Calculated properties

formula	symmetry	system	functional	remark	result	measured
trigonal MgCd2Zn3Se6	P31m	uniaxial strain ε = -1.2% along [1-100]	DFT-LDA	-	hole effective mass (harmonic mean over directions) 0.260 m0; E_strained − E_unstrained 0.642 meV per atom; uniaxial stress σ (positive in tension) -0.724 GPa	-
tetragonal CdSnMgO3	P4mm	-	PBE+D3(BJ)	-	crystallographic density Dx 5.945 g/cm³; average nearest-neighbor distance 2.126 Å; lattice constant a 3.964 Å; c-axis length 10.79 Å; average of the 4 shortest interatomic distances from the Mg site 1.995 Å	-
hexagonal K2CdZnP2	P-6m2	using the K2CdZnAs2 cell parameters	DFT (PBEsol)	doubtful	C13 4.66 GPa; C33 29.41 GPa; C44 13.73 GPa	-
hexagonal Al3V3As8	P-6	-	SCAN	-	DOS near EF (about ±0.4 eV) 0.379 states/eV per atom	-
Cs2ClBr	P4/mmm	-	DFT (PBE)	-	volume 39.8 Å³/atom	-
orthorhombic PtPd2Co3Si3	Amm2	-	revTPSS	-	DOS near EF (about ±0.2 eV) 0.790 states/eV per atom; spin polarisation in the vicinity of the Fermi level -54.46 %; maximum site-projected spin moment 0.779 μ_B	-
trigonal Mg2ZnO3	P-3m1	uniaxial strain ε = -3% along [0001]	DFT (PBEsol)	without LO-TO splitting	highest optical phonon frequency at Γ 623 cm-1	-
trigonal Ge2SbScTe5	P3m1	-	PBE0	-	theoretical minimum direct band gap 1.300 eV	-
tetragonal ZrGeO4 (zirconium germanate)	P4/nbm	-	WC	-	effective mass of electrons 1.00 m0	-
hexagonal Na6CSe	P-6m2	-	DFT-LDA	-	volume 21.2 Å³/atom	-
MoSSe	P-6m2	-	LDA (VWN)	-	theoretical band gap 0.65 eV	MoSSe (Janus 1H monolayer, P3m1): optical gap 1.75 eV (monolayer, 77 K, photoluminescence)
rhombohedral MgZnSn2O6	R3	-	DFT (PBE)	-	effective mass of electrons 0.23 m0	-
trigonal Al2ScN3	P3m1	uniaxial strain ε = +1.5% along [1-100]	vdW-DF2	-	hole effective mass (harmonic mean over directions) 2.228 m0	-
rock-salt PbTe	Fm-3m	at 2 GPa	r2SCAN meta-GGA	-	theoretical minimum direct band gap 0.942 eV	PbTe (rocksalt, Fm-3m) at ambient pressure: smallest direct gap 0.32 eV (300 K)
InGaN2	P3m1	at 4 GPa	DFT (PBE)	-	volume 13.5 Å³/atom	-
trigonal HgZnOSe	P3m1	-	DFT (PBE)	-	DOS near EF (about ±0.2 eV) 0.314 states/eV per atom; mean Fermi speed 2.644 10⁵ m/s	-
HfSSe	-	2D sheet, biaxial in-plane strain ε = +1%	DFT (PBEsol)	-	lowest zone-center optical phonon frequency (negative if imaginary) 107.3 cm-1	-
orthorhombic GeSe2 (germanium diselenide)	Ibam	-	PBE+D3(BJ)	-	effective mass of electrons 0.42 m0	-
orthorhombic Cd2HgCl6	Immm	-	DFT (PBEsol)	-	effective mass of electrons 0.29 m0	-
4H-silver	P63/mmc	+3% [0001]/[11-20] shear strain	r2SCAN meta-GGA	-	average nearest-neighbor distance 2.871 Å; distance from silver to the closest atom in its first coordination shell 2.871 Å; maximum first-shell bond length around silver 2.942 Å	-
orthorhombic SrRuO3 (SRO)	Cmcm	-	DFT (PBE)	doubtful: it includes the strain energy of another functional's geometry	formation energy -1.76 eV per atom	-
rhombohedral CoAsO3	R3c	+3% (0001) biaxial strain, out-of-plane dimension fixed	RPBE	doubtful: the gap is so narrow that the bands may be crossed or inverted	theoretical band gap 0.08 eV	-
tetragonal GaBP2	P-4m2	-	DFT (PBE)	-	bulk modulus B0 109 GPa	-
orthorhombic W2GeSi3	Amm2	-	DFT (PBEsol)	-	maximum first-shell bond length around tungsten 2.696 Å	-
tetragonal LuGaN2	P4/mmm	-	r2SCAN meta-GGA	doubtful	DOS near EF (about ±0.2 eV) 0.048 states/eV per atom	-
B2 MgSc	Pm-3m	-	DFT (PBEsol)	-	DOS near EF (about ±0.2 eV) 1.226 states/eV per atom; mean Fermi speed 3.219 10⁵ m/s; shear modulus (VRH average) 29.51 GPa; modulus of elasticity (Hill average) 74.45 GPa; C11 66.51 GPa; C12 44.85 GPa	-
tetragonal Ni2AuSn	P4/mmm	(001)-plane biaxial strain: +2.4%	DFT-LDA	-	DOS near EF (about ±0.2 eV) 0.467 states/eV per atom; mean Fermi speed 4.484 10⁵ m/s; E_strained − E_unstrained 5.080 meV per atom; average in-plane normal stress (+ tensile, − compressive) 2.179 GPa	-
orthorhombic indium vanadate	-	-	TPSS	doubtful: it includes the strain energy of another functional's geometry	formation energy -2.01 eV per atom	-
orthorhombic MgZn2Te3	Imm2	(001)-plane biaxial strain: +3%	PET-OMAD-S (machine-learned potential)	-	E_strained − E_unstrained 8.090 meV per atom; average in-plane normal stress (+ tensile, − compressive) 1.400 GPa	-
monoclinic HfZr2O6	C2	uniaxial strain ε = -2% along [001]	DFT (PBE)	-	effective mass of electrons 0.64 m0	-
27R-SiC	R3m	+1.5% uniaxial strain along [0001]	DFT (PBEsol)	-	mean lateral strain ε_lat -0.133 %	-
orthorhombic LaYTe6	Amm2	-	PBE+D3(BJ)	-	DOS near EF (about ±0.2 eV) 0.252 states/eV per atom	-